vdW-DF2 run on orthorhombic C2H3As in Cmc21, No. 36 finished: volume = 15.2 Å^3/atom
HSE06 hybrid DFT run on tetragonal NbIr in P4/mmm, No. 123, uniaxial strain ∥ [001]: +2% finished: volume = 15.7 Å^3/atom; vs lab value: unstrained NbIr (P4/mmm): volume = 15.68 Å³/atom (diffraction)